- NbO-type WN, -1% (001) biaxial strain: MACE-MPA-0 (machine-learned potential) volume 11.7 Å³/atom; vs experimental value: unstrained WN (P-6m2): volume 10.23 Å³/atom (diffraction)
- Hf$_{2}$PtTe$_{6}$ (No. 164): optB88-vdW volume 30.6 Å³/atom